DFT results

crystal, space group, case, method, remark, highest zone-center phonon [cm⁻¹], lab value
LaMo₂Ge₂C, P4/mmm, -, r²SCAN, without LO-TO splitting, 484, -
CsKSbH, P3m1, -, PBEsol, without LO-TO splitting, 1600, -
MgS, R3m, -, PBEsol, without LO-TO splitting, 369, MgS (Fm-3m): highest zone-centre phonon 240 cm⁻¹ (infrared spectroscopy)
InAl₄P₅, I-4, -, PBEsol, without LO-TO splitting, 435, -
NbTi₃CN₃, P3m1, -, PET-OMat-S (machine-learned potential), without LO-TO splitting, 651, -
NbZn2Ga, P4/mmm, -1.5% uniaxial strain along [100], PET-OMat-S (machine-learned potential), without LO-TO splitting, 243, -
beta1-Cu₃Al, -, "under biaxial strain of +2% in the (111) plane, other dimensions fixed", LDA, without LO-TO splitting, 325, -
chalcopyrite AgGaS₂, -, -1.5% equibiaxial strain in (110), PBEsol, without LO-TO splitting, 363, unstrained AgGaS2 (I-42d): highest zone-centre phonon 368.3 cm⁻¹ (E(TO) mode)
WSe3, Pm-3m, +1.6% biaxial strain in the (001) plane, GFN1-xTB (tight binding), without LO-TO splitting, 274, -
Ba₂CaZn₃O₃S₃, R3, -, PBEsol, without LO-TO splitting, 533, -
LuMoN3, Ama2, -, r²SCAN, without LO-TO splitting, 924, -
Mg₃CdO₄, Cmmm, at p = 5 GPa, r²SCAN, without LO-TO splitting, 617, -
HfZr₂MoN₄, P2/m, -, PET-OMat-S (machine-learned potential), without LO-TO splitting, 530, -
TiFeIrIn, F-43m, -, PET-OMat-S (machine-learned potential), without LO-TO splitting, 211, -
Mg₅Se₂Te₃, I-4m2, -, HISS, without LO-TO splitting, 309, -
TaW2Mo3, P4/mmm, -, HSE06, without LO-TO splitting, 276, -